{"compound": "CLiLu", "space_group": "F-43m, cubic", "method": "DFT-PBEsol", "formation energy [eV/atom]": -0.20}
{"compound": "Ag4Cd2Si2Se7S", "space_group": "Pm", "method": "PET-OMat-S (machine-learned potential)", "formation energy [eV/atom]": -0.38}
{"compound": "Ge8LiMg3", "space_group": "R-3m, rhombohedral", "method": "AM05", "formation energy [eV/atom]": -0.09}
{"compound": "CaIn2Mg", "space_group": "Fm-3m, cubic", "method": "MS2", "remark": "doubtful: it includes the strain energy of another functional's geometry", "formation energy [eV/atom]": -0.33}
{"compound": "Ga2MnReSi2", "space_group": "Imma, orthorhombic", "method": "DFT (LDA)", "remark": "doubtful: it includes the strain energy of another functional's geometry", "formation energy [eV/atom]": -0.32}
{"compound": "Ag2Cl6RbY", "space_group": "R-3, rhombohedral", "method": "DFT (LDA)", "formation energy [eV/atom]": -1.66}
{"compound": "Hf2S2Se4V", "space_group": "P3m1, trigonal", "method": "MS1", "remark": "doubtful: it includes the strain energy of another functional's geometry", "formation energy [eV/atom]": -1.18}
{"compound": "Sr2AuP", "space_group": "R3m", "method": "r²SCAN+D3(BJ)", "remark": "doubtful: it includes the strain energy of another functional's geometry", "formation energy [eV/atom]": -1.00}
{"compound": "AsF6Li", "space_group": "Fm-3m, cubic", "method": "PET-MAD-S 1.6 (machine-learned potential)", "formation energy [eV/atom]": -2.58}
{"compound": "Ga2MgN4Sn", "space_group": "Pmm2, orthorhombic", "method": "DFT (LDA)", "formation energy [eV/atom]": -0.60}
{"compound": "CaInLi2", "space_group": "Fm-3m, cubic", "method": "PET-OMAD-S (machine-learned potential)", "formation energy [eV/atom]": -0.32}
{"compound": "ordered WSe1.5Te0.5", "space_group": "Imm2, orthorhombic", "method": "r²SCAN+rVV10", "formation energy [eV/atom]": -0.46}
{"compound": "BeO", "space_group": "I4/m, tetragonal", "method": "RPA@r²SCAN", "formation energy [eV/atom]": -2.96, "measured": "BeO (P63mc): formation enthalpy -599 kJ/mol (298 K)"}
{"compound": "Zr2Co", "space_group": "I4/mcm", "method": "DFT-HSE06", "formation energy [eV/atom]": -0.04, "measured": "formation enthalpy -79.19 kJ/mol (298 K, direct synthesis calorimetry)"}
{"compound": "CaAuNiGe2", "space_group": "I-4m2", "method": "DFT-r2SCAN", "formation energy [eV/atom]": -0.44}
{"compound": "Al3PAs2", "space_group": "I-4m2", "method": "DFT-HSE06", "formation energy [eV/atom]": -0.66}
{"compound": "HgPdZr4", "space_group": "P4/mmm, tetragonal", "method": "PET-OMat-S (machine-learned potential)", "formation energy [eV/atom]": -0.33}
{"compound": "F6H3K2Na", "space_group": "C2/m, monoclinic", "method": "DFT (LDA)", "formation energy [eV/atom]": -2.48}
{"compound": "AgAsCu2Te4", "space_group": "I-42m, tetragonal", "method": "DFT-PBEsol", "formation energy [eV/atom]": 0.02}
{"compound": "Al2BaGe2La", "space_group": "P-3m1, trigonal", "method": "DFT-PBEsol", "formation energy [eV/atom]": -0.60}
{"compound": "CaMg2Te3", "space_group": "Immm, orthorhombic", "method": "DFT (LDA)", "remark": "doubtful: it includes the strain energy of another functional's geometry", "formation energy [eV/atom]": -1.10}
{"compound": "Hf2Si", "space_group": "I4/mcm", "method": "SevenNet-l3i5 (machine-learned potential)", "formation energy [eV/atom]": -0.74, "measured": "formation enthalpy -190 kJ/mol, or -0.65 eV/atom (298 K)"}
{"compound": "Ag2Ca3Pd", "space_group": "P4/mmm, tetragonal", "method": "PET-MAD-S 1.6 (machine-learned potential)", "formation energy [eV/atom]": -0.42}
{"compound": "As5Ba3N8O6P", "space_group": "P1, triclinic", "method": "DFT-PBEsol", "remark": "doubtful: the cell isn't fully relaxed", "formation energy [eV/atom]": -1.01}
{"compound": "CaGaSc", "space_group": "P4/nmm, tetragonal", "method": "DFT-PBEsol", "formation energy [eV/atom]": -0.40}
{"compound": "AgO4Se", "space_group": "P-1, triclinic", "method": "DFT-PBEsol", "formation energy [eV/atom]": -0.44}
{"compound": "vacancy-ordered double perovskite Br6Cs2Zr", "space_group": "Fm-3m, cubic", "method": "TM", "formation energy [eV/atom]": -1.93, "measured": "formation enthalpy -1665 kJ/mol (298 K)"}
{"compound": "Ru7Pd", "space_group": "Im-3m", "method": "DFT (LDA)", "remark": "doubtful: it includes the strain energy of another functional's geometry", "formation energy [eV/atom]": 0.68}
{"compound": "SrY2O4", "space_group": "Fd-3m", "method": "SevenNet-l3i5 (machine-learned potential)", "formation energy [eV/atom]": -3.32}
{"compound": "O2SSc2", "space_group": "P-3m1, trigonal", "method": "LAK", "remark": "doubtful: it includes the strain energy of another functional's geometry", "formation energy [eV/atom]": -3.35, "measured": "O2SSc2 (hexagonal, P63/mmc): formation enthalpy -1828 kJ/mol, or -3.789 eV/atom (298 K)"}
{"compound": "PbSeTeZn", "space_group": "P3m1, trigonal", "method": "PET-OMat-S (machine-learned potential)", "formation energy [eV/atom]": -0.40}
{"compound": "ordered Ti0.5Zr0.5TaGe", "space_group": "I4mm, tetragonal", "method": "DFT-r2SCAN", "formation energy [eV/atom]": -0.60}